Simulation summary

cubic strontium titanium oxide / r²SCAN / computed electronic band gap: 2.22 eV [measured: band gap 3.3 eV (perovskite)]
InGa$_{5}$P$_{5}$As (space group P3m1), -1% strain applied along the [0001] axis / HSE06@PBE / computed electronic band gap: 1.56 eV
TaNb$_{2}$Ru$_{9}$ (space group P4/mmm), ε = -2.4% along [110], all other strain components zero / optB88-vdW / computed electronic band gap: 0.00 eV
Sc2O3 (space group R-3) / HSE / computed electronic band gap: 5.98 eV [measured: Sc2O3 (Ia-3): band gap 6.3 eV]
Na$_{5}$LiF$_{6}$ (space group C2/m), -1.5% strain applied along the [100] axis / HSE06@PBE / computed electronic band gap: 8.51 eV
zinc-blende CdS (space group F-43m), +3% uniaxial strain along [001] / WC / computed electronic band gap: 0.91 eV [measured: unstrained CdS (zincblende, F-43m): band gap 2.4 eV (300 K, direct)]
Rb$_{2}$AuSbI$_{6}$ (space group P4/mmm) / PBE+D3(BJ) / computed electronic band gap: 0.00 eV
Zn$_{4}$Ta$_{2}$O$_{9}$ (space group P-3c1), biaxial ε$_{∥}$ = +1%, (10-10) plane / revPBE / computed electronic band gap: 3.35 eV